{"compound": "zinc-blende SnC", "space_group": "F-43m", "method": "DFT-LDA", "volume per atom [Å³ per atom]": 15.9}
{"compound": "Fe5CoNi4", "space_group": "P2/m, #10", "system": "+0.5% biaxial strain in the (001) plane", "method": "PET-OMat-S (machine-learned potential)", "volume per atom [Å³ per atom]": 11.3}
{"compound": "ordered W0.25Mo0.75N", "space_group": "P-6m2, #187", "method": "MACE-MPA-0 (machine-learned potential)", "volume per atom [Å³ per atom]": 9.9}
{"compound": "trigonal Te", "space_group": "P3121, #152", "system": "-1.6% biaxial strain in the (0001) plane", "method": "r2SCAN+D3(BJ)", "volume per atom [Å³ per atom]": 33.3, "experimental value": "unstrained Te (P3121): volume = 33.94 Å³/atom (diffraction)"}